Calculated properties

Calculations on LiSc2NbO6 in P21/c with DSH yield a calculated Eg (direct) of 6.389 eV.
Calculations on Zr₃WN₆ in #36 with PET-OMAD-S (machine-learned potential) yield a minimum optical phonon frequency ω_min at the Γ point (imaginary modes negative) of 86.39 cm^-1.
With OFR2, we obtain for MnPt₉Au₂ in #123 (+1.5% biaxial strain in the (100) plane) a magnetic moment per atom of 0.39 μB/atom.
With MS-B86bl, we obtain for LiScPb₂O₆ in #146 (remark: doubtful: it includes the strain energy of another functional's geometry) a heat of formation of -1.54 eV atom⁻¹.
With GGA-PBEsol, we obtain for MgVO₃ in #148 (no spin) a density of states N(E) averaged over approximately EF ± 0.4 eV of 0.771 states/eV per atom and a total energy referenced to the ferromagnetically initialised calculation of 136.4 meV per V atom.
With r2SCAN+D3(BJ), we obtain for BNH5Br in Cmc21 a median of the optical transition energies of 10.03 eV.
Calculations on CuAg2N in C2/m with HSE06 hybrid DFT (remark: doubtful: it includes the strain energy of another functional's geometry) yield a heat of formation of 0.81 eV atom⁻¹.
With GGA-PBEsol, we obtain for TiNi₄Cu₅ in #123 (on the lattice of TiNi4Al5) a mean NN distance of 2.515 angstrom and a mean radius of the first coordination shell around the copper site of 2.491 angstrom.
With rev-vdW-DF2, we obtain for TaPt₂S₃Se₃ in #8 (+1.2% biaxial strain in the (100) plane) a density of states N(E) averaged over approximately EF ± 0.2 eV of 0.498 states/eV per atom, a strain energy Es of 1.389 meV atom⁻¹ and an avg. in-plane stress (+ = tension) of 0.885 GPa.
Calculations on Sc₂MnCuC in #123 with GGA-PBEsol (remark: not the ground state) yield a cell volume per atom of 14.7 Å^3/atom.
Calculations on YGe₃ in #63 (+2% biaxial strain in the (100) plane) with r2SCAN meta-GGA yield a lattice parameter a of 3.961 angstrom, a unit-cell edge length b of 21.50 angstrom, a unit-cell edge length c of 3.982 angstrom, a calculated density of 6.009 g/cm³, a mean NN distance of 2.630 angstrom and a minimum first-shell distance around Y of 2.995 angstrom.
With PET-OMat-S (machine-learned potential), we obtain for Zr4MnCu in P4/mmm a bulk modulus K of 106 GPa.
With PET-MAD-S 1.6 (machine-learned potential), we obtain for WTiSi₂ in #31 (-2.4% biaxial strain in the (010) plane) (remark: doubtful: it relaxed to a cell whose proportions differ from the given one's by over 8%) a cell volume per atom of 13.9 Å^3/atom.
Calculations on AsOF in #14 with DD-r2SCANH yield a calculated E_gap of 6.57 eV.
With PET-OMat-S (machine-learned potential), we obtain for CuInSe₂ in #46 (Ima2 order) a cell volume per atom of 25.3 Å^3/atom. In the lab, CuInSe2 (I-42d) shows a volume of 24.26 Å³/atom (diffraction).
With TM, we obtain for Pb₂ZnSnS₄ in #166 (on the lattice of Pb2CdSnS4) a calculated Eg (direct) of 0.300 eV.